DFT results

Crystal  Symmetry  Case  Theory  Remark  Result  expt.
GeSnO4  Cmmm  (010) surface, 6.6 Å film  TPSS  -  ionization potential 7.71 eV  -
(11-20)-oriented AlGa$_{3}$P$_{2}$As$_{2}$ surface  R3m, No. 160  t$_{film}$ = 7.9 Å  PBEsol  -  surface energy 0.78 J/m²  -
r-BN  R3m, No. 160  -  LDA  -  formation energy -1.57 eV per atom  formation enthalpy = -1.283 eV/atom (r-BN (rhombohedral), 298 K, derived from measured w-BN to r-BN transformation enthalpy, transformation enthalpy calorimetry)
PtRb$_{2}$Cl$_{4}$  P4/mmm, No. 123  point defect Pd$_\text{Pt}$, 1-in-4 replacement  PBEsol  -  substitution energy -0.30 eV  -
Cu$_{3}$AgO$_{2}$  R-3m, No. 166  -  MACE-MPA-0 (machine-learned potential)  -  shear modulus (Hill average) 5.12 GPa; Young's modulus (Hill average) 14.99 GPa; elastic constant C11 93.58 GPa; elastic constant C12 67.94 GPa; elastic constant C13 63.08 GPa; elastic constant C33 77.15 GPa  -
(100)-oriented Al$_{5}$Ni$_{2}$CoRh$_{2}$ surface  C2/m, No. 12  t$_{film}$ = 17.6 Å  PBEsol  -  calculated band gap 0.00 eV  -
NiAgCu2Al2  P4mm  (110) surface, 8.6 Å film  PBE  -  work function 4.64 eV  -
(100)-oriented Cu$_{2}$ThSi$_{2}$ surface  I4/mmm, No. 139  t$_{film}$ = 6.1 Å  r2SCAN  -  mean distance to the nearest neighbour 2.502 Å; distance between the film's outermost nuclei 4.296 Å; shortest distance between two atoms 2.343 Å  -
tetragonal CuI  -  2D form, 2-layer  PBEsol+D3(BJ)  -  electron affinity 2.90 eV  CuI (F-43m): electron affinity = 3 eV
(111)-oriented L12 PtFe$_{3}$ surface  Pm-3m, No. 221  t$_{film}$ = 8.5 Å  PBEsol  -  work function 5.03 eV  -
CuLiAg$_{2}$Lu$_{4}$S$_{8}$  Cm, No. 8  -  PBEsol  -  hole mass (harmonic mean over directions) 0.569 m_e; energy of mixing from Lu2AgCuS4 and Lu2AgLiS4 in the Pm structure 4.146 meV/atom  -
NbTaY$_{2}$O$_{8}$  C2, No. 5  neutral point defect Nb$_\text{Y}$ (site 1 of 2), 24-atom supercell, referenced to the pure elements  SevenNet-0 (machine-learned potential)  -  formation energy 5.36 eV  -
PtPdSi$_{2}$  Pmc2$_{1}$, No. 26  -  PBE  -  density of states within about 0.4 eV of the Fermi level 0.257 states/eV per atom  -
BiK$_{2}$SbF$_{12}$  Cmmm, No. 65  -  LDA  -  volume 15.6 Å³ per atom  -
MoWS$_{2}$Te$_{2}$  Cm, No. 8  2D form, 2-layer  r2SCAN+D3(BJ)  -  cleavage energy 0.41 J/m²  -
(110)-oriented Ti$_{2}$HfN$_{3}$ surface  I4/mmm, No. 139  t$_{film}$ = 8.7 Å  PBEsol  -  surface energy 1.57 J/m²  -
Ga$_{3}$Li  Pm-3m, No. 221  -  PBEsol  -  calculated band gap 0.00 eV  -
MgGaInO$_{4}$  R3m, No. 160  point defect Pb$_\text{In}$, 1-in-4 replacement  PBE+D3(BJ)  doubtful  net spin moment of the cell 0.125 μB; largest spin moment on one atom 0.030 μB  -
γ-Si3N4  Fd-3m  C substituting for N, 3.12% C  LDA  -  calculated widest gap near the Fermi level 2.472 eV; calculated gap between filled and empty levels 0.000 eV  undoped Si3N4 (cubic spinel, Fd-3m): band gap = 4.8 eV (powder, soft X-ray absorption and emission spectroscopy)
low quartz (SiO$_{2}$)  -  (0001) surface plane, t$_{film}$ = 7.3 Å  r2SCAN+rVV10  doubtful: it includes the strain energy of another functional's geometry  surface energy 2.60 J/m²  SiO2 (quartz, P3121): mean surface energy = 0.78 J/m² (powder)
Zr10SiAsSb6  P-31m  -  PBE  doubtful: it includes the strain energy of another functional's geometry  energy of mixing from Zr5SiSb3 and Zr5AsSb3 in the P63/mcm structure 0.808 meV/atom  -
MnLi$_{2}$Cl$_{4}$  Fmmm, No. 69  -  LDA  -  largest spin moment on one atom 4.213 μB  -
Mo$_{3}$WS$_{5}$Se$_{3}$  Pm, No. 6  neutral point defect Va$_\text{S}$ (site 3 of 5), supercell of 24 atoms  r2SCAN+rVV10  -  calculated gap between filled and empty levels 0.158 eV  -
(110)-oriented B2 AlIr surface  -  t$_{film}$ = 4.2 Å  PBE  -  density of states within about 0.2 eV of the Fermi level 0.747 states/eV per atom  -
PbBr$_{2}$  Pnma, No. 62  2D form, 3-layer  HSE06@PBE  -  electron affinity 4.02 eV  -
Nb$_{2}$Ta$_{2}$Sr$_{4}$BaO$_{15}$  P3m1, No. 156  -  r2SCAN  -  mean electron effective mass 0.84 electron masses  -
(010)-oriented Ge$_{2}$N$_{2}$O surface  Cmc2$_{1}$, No. 36  t$_{film}$ = 8.8 Å  RPBE  doubtful: it includes the strain energy of another functional's geometry  surface energy 1.28 J/m²  -
ZrTi2SnS8  P2  -  HSE06  doubtful: the cell's symmetry or starting geometry may have kept it from a lower structure  calculated band gap 0.74 eV  -
(010)-oriented PdAg$_{2}$O$_{2}$ surface  Immm, No. 71  t$_{film}$ = 9.1 Å  LAK  -  calculated band gap 0.00 eV  -
ordered AlSb$_{0.25}$As$_{0.75}$  P-43m, No. 215  -  PBEsol  -  mean electron effective mass 0.15 electron masses  -
SnGe3HfSiN8  Pm  -  LDA  doubtful: it includes the strain energy of another functional's geometry  formation energy -0.57 eV per atom  -
(100)-oriented ordered NiGe$_{0.5}$Si$_{0.5}$ surface  P2$_{1}$, No. 4  t$_{film}$ = 9.3 Å  PW91  -  density of states within about 0.2 eV of the Fermi level 0.418 states/eV per atom  -